When Ga$_{3}$PAsSb in P3m1 (+1% uniaxial strain along [0001]) is calculated with DFT-r2SCAN, the volume per atom is 24.0 Å^3/atom. When CoPt$_{7}$ in Fm$\bar{3}$m (spins alternating (001) planes) is calculated with DFT-r2SCAN, the volume per atom is 14.9 Å^3/atom. We ran rVV10 on C$_{12}$H$_{12}$Br$_{4}$CuN$_{2}$ in P$\bar{1}$ and found that its volume per atom is 12.2 Å^3/atom. In experiments on C12H12Br4CuN2 (P-1), the volume is 12.62 Å³/atom (120 K, diffraction). We ran rev-vdW-DF2 on MnPtSe$_{3}$S in Pm (spins parallel) and found that its volume per atom is 19.9 Å^3/atom. We ran rVV10 on γ-nitrogen (N) (at 1 GPa) (remark: doubtful: two programs disagree under rVV10) and found that its volume per atom is 17.0 Å^3/atom. When InCuFe$_{2}$S$_{4}$ in I$\bar{4}$2m is calculated with SevenNet-0 (machine-learned potential), the volume per atom is 20.4 Å^3/atom. When L21 TiFe$_{2}$Ga is calculated with SevenNet-0 (machine-learned potential), the volume per atom is 12.3 Å^3/atom. In the lab, TiFe2Ga (Fm-3m) shows a volume of 12.54 Å³/atom (diffraction). When Mg$_{4}$RhPd$_{2}$Ag in R$\bar{3}$m (+3% biaxial strain in the (11-20) plane) is calculated with DFT-PBEsol, the volume per atom is 16.3 Å^3/atom. We ran DFT-PBEsol on Zr3V in Cmcm and found that its volume per atom is 19.9 Å^3/atom. When TiV15 in Pm-3m is calculated with PET-OMat-S (machine-learned potential), the volume per atom is 13.6 Å^3/atom. When ordered InSe$_{0.5}$S$_{0.5}$ in P$\bar{6}$m2 (+2% biaxial strain in the (0001) plane) is calculated with r2SCAN+D4, the volume per atom is 29.0 Å^3/atom. We ran MACE-MPA-0 (machine-learned potential) on RbPtO6I in P312 and found that its volume per atom is 17.3 Å^3/atom.